Computed values

DFT-PBEsol run on Fe3NiB2 (space group Fmm2, #42) finished: magnetic moment = 1.0 μB per atom
MACE-MPA-0 (machine-learned potential) run on V2O5 (space group I4/mmm, #139) finished: volume = 16 Å³ per atom; vs observed: V2O5 (Pmmn): volume 12.65 Å³/atom (diffraction)
PET-MAD-S 1.6 (machine-learned potential) run on Li2AgSbO4 (space group P-6m2) finished: lowest optical phonon at the zone centre (negative if imaginary) = 19.76 cm⁻¹
PET-MAD-S 1.6 (machine-learned potential) run on Ir finished: longitudinal speed of sound in a polycrystal = 4.807 km/s, transverse speed of sound in a polycrystal = 2.854 km/s, elastic Debye temperature = 387.7 K; vs observed: longitudinal speed of sound 5.32 km/s (polycrystal), transverse speed of sound 3050 m/s, or 3.05 km/s (fcc), Debye temperature 420 K (calorimetric, fit of specific heat)
DFT-PBE run on Mg2LaNiCu8 (space group P63/mmc) finished: formation energy = -0.2 eV per atom
DFT-PBEsol run on TiVZrS6, sheet finished: work function = 5.7 eV
HSE06@PBE run on InP finished: theoretical band gap = 1.5 eV; vs observed: band gap 1.35 eV (cubic (-43m))
PET-OMat-S (machine-learned potential) run on Fe2CoGa (space group P4/mmm, #123) finished: shear modulus (Hill average) = 61.51 GPa, Young's modulus (Hill average) = 161.6 GPa, elastic constant C11 = 174.2 GPa, elastic constant C12 = 138.8 GPa, elastic constant C13 = 111.8 GPa, elastic constant C33 = 228.5 GPa
DFT-PBEsol run on Mn3SnN (space group Pm-3m, #221), on the lattice of Mn3GaN finished: mean distance to the nearest neighbour = 2.016 Å, mean distance from the Sn site to its 12 nearest neighbours = 2.633 Å
PET-OMat-S (machine-learned potential) run on NaSbSTe (space group Pmm2, #25) (remark: doubtful: it includes the strain energy of another functional's geometry) finished: formation energy = -0.4 eV per atom
MS2 run on ordered InSe0.25S0.75 (space group Pm, #6) (remark: doubtful: the k-points may have missed a band edge, or a crossing of bands) finished: theoretical band gap = 1.1 eV
DFT (r2SCAN) run on AuIn4 (space group Ccce, #68) finished: density of states within about 0.2 eV of the Fermi level = 0.376 states/eV per atom
DFT-PBEsol run on Ca2BiTaO6 (space group P2_1/c, #14), at 4 GPa finished: theoretical band gap = 0.0 eV
DFT (r2SCAN) run on LuRu3B2 (space group P6/mmm, #191), +3% biaxial strain in the (0001) plane, other dimensions held finished: mean distance to the nearest neighbour = 2.344 Å, shortest distance from Lu to its first shell of neighbours = 3.011 Å, longest distance from Lu to its first shell of neighbours = 3.238 Å
SevenNet-0+D3(BJ) (machine-learned potential) run on β-Si3N4 finished: formation energy = -1.3 eV per atom; vs observed: formation enthalpy -828 kJ/mol (powder, 298.15 K, fluorine combustion calorimetry)
DFT-PBE run on SrNiO2 (space group Cmcm, #63), no spin finished: energy relative to the ferromagnetic start = 22.39 meV per Ni atom
MACE-MPA-0+D3(BJ) (machine-learned potential) run on B6Sb5N (space group P31m, #157) finished: formation energy = 0.4 eV per atom
DFT (r2SCAN) run on SnSi11 (space group C222), +1.5% biaxial strain in the (001) plane finished: longest distance from Sn to its first shell of neighbours = 2.819 Å, strain normal to the (001) plane = -1.017 %
DFT-PBEsol run on zincblende MgO finished: energy relative to the rocksalt structure = 153.7 meV/atom
MACE-MPA-0 (machine-learned potential) run on LaCeCu2Sn2 (space group P-3m1, #164) finished: formation energy = -0.5 eV per atom
HSE06@PBE run on Sn3SSe5 (space group R3), +1.5% biaxial strain in the (0001) plane, other dimensions held finished: theoretical smallest direct gap = 1.308 eV; vs observed: unstrained Sn3SSe5 (alloy, P-3m1): optical gap 1.41 eV (300 K, piezoreflectance)
DFT-PBEsol run on BiSbS3, sheet finished: hole mass (harmonic mean over directions) = 1.465 m_e
HSE06@PBE run on Pb2AlNbO6 (space group Pmm2, #25) finished: theoretical band gap = 2.7 eV
revPBE+D3(BJ) run on CuAu-ordered GaAlN2 (space group P-4m2), -3% uniaxial strain along [001], other dimensions held finished: lowest optical phonon at the zone centre (negative if imaginary) = 220.4 cm⁻¹
DFT-PBEsol run on marcasite-type OsSb2 finished: hole mass (harmonic mean over directions) = 0.410 m_e
WC run on HfZr2SiO8 (space group I-4, #82), at 10 GPa (remark: doubtful) finished: electron effective mass = 1.42 electron masses
DFT-PBEsol run on W2MoSi6 (space group C222) (remark: without LO-TO splitting) finished: highest zone-center phonon = 421 cm⁻¹
DFT-PBEsol run on Mg14SnSb (space group Amm2, #38) finished: volume = 23 Å³ per atom
RPBE run on Ruddlesden-Popper Sr3Mo2O7 (space group I4/mmm), +2% biaxial strain in the (001) plane finished: volume = 14 Å³ per atom
SevenNet-l3i5 (machine-learned potential) run on Nb2TaN3 (space group P-6m2, #187) finished: volume = 11 Å³ per atom
SevenNet-l3i5+D3(BJ) (machine-learned potential) run on InScN2 (space group P-4m2), +1% biaxial strain in the (001) plane, other dimensions held finished: energy relative to the unstrained cell = 2.577 meV/atom, mean in-plane stress, positive in tension = 2.735 GPa
DFT-PBE run on ordered SnS0.5Se0.5 (space group Pmm2, #25), -2% biaxial strain in the (001) plane finished: volume = 26 Å³ per atom